DFT results

Experiment gives PdTe2 (P-3m1) a volume of 23.90 Å³/atom (113 K, diffraction). When PdTe2 (P-3m1) is calculated with GGA-PBEsol, the volume per atom is 23.7 Å^3/atom.